At the DFT-PBEsol level, perovskite potassium tantalate ((001) in-plane biaxial strain of -1%) (remark: without LO-TO splitting) shows a highest optical phonon frequency at Γ of 570 1/cm. When unstrained KTaO3 (Pm-3m) is measured, the highest zone-centre phonon is 543 cm⁻¹ (powder, 300 K, infrared reflectivity).